Computed values

Crystal	Space group	Functional	Theoretical electronic band gap [eV]	experiment
BaTiO3	R-3	PBEsol+DMFT	4.8	BaTiO3 (P4mm): band gap 3.2 eV